Calculated properties

DFT-PBE gives Ta5CB4 (R-3m, No. 166) (at 3 GPa) an atomic volume of 11.7 A^3/atom.
PET-OMat-S (machine-learned potential) gives CrPtPdNi (Cmmm, No. 65) an atomic volume of 13.4 A^3/atom.
AM05 gives Ti2CSi (Pmmn, No. 59) (at 3 GPa) an atomic volume of 12.7 A^3/atom.
DFT-PBE gives VO2 (I4/m) an atomic volume of 12.3 A^3/atom. In the lab, VO2 (P21/c) shows a volume of 9.84 Å³/atom (diffraction).
DFT-r2SCAN predicts that Cu2CN2 (I4/mmm, No. 139) (-2.25% biaxial strain in the (100) plane) has an atomic volume of 12.0 A^3/atom.
DFT (LDA) gives CSi7 (Amm2, No. 38) an atomic volume of 16.9 A^3/atom.
SevenNet-l3i5 (machine-learned potential) predicts that MnP-type NiSi (Pnma) has an atomic volume of 12.2 A^3/atom. Experiment gives it a volume of 12.10 Å³/atom (diffraction).
PET-OMAD-S+D3(BJ) (machine-learned potential) predicts that InGaAs2 (R3m, No. 160) (-1.5% biaxial strain in the (0001) plane) has an atomic volume of 24.2 A^3/atom.
DFT-PBEsol predicts that GaAl4P5 (Imm2, No. 44) (at 1.5 GPa) has an atomic volume of 20.1 A^3/atom.
MACE-MPA-0 (machine-learned potential) gives HfZrMo4N6 (P3m1, No. 156) an atomic volume of 10.8 A^3/atom.
DFT-r2SCAN predicts that TiZrN2 (P4/mmm) has an atomic volume of 10.9 A^3/atom.
SevenNet-0 (machine-learned potential) predicts that Zn2As2O7 (C2/m, No. 12) (at 3 GPa) has an atomic volume of 12.1 A^3/atom. In experiments on Zn2As2O7 (C2/c) at ambient pressure, the volume is 12.13 Å³/atom (240 K, diffraction).